DFT results

| formula | space group | method | volume [Å³/atom] | measured |
|---|---|---|---|---|
| beryllium scandium nitride Be3ScN3 | #148 | r2SCAN | 8.3 | - |
| rubidium sodium ruthenium bromide Rb2NaRuBr6 | #12 | r²SCAN+rVV10 | 30.8 | - |
| Ti4AgGa7Al4 | P-42m | r2SCAN | 15.7 | - |
| IrGe | Pnma | r2SCAN | 15.7 | volume = 15.37 Å³/atom (diffraction) |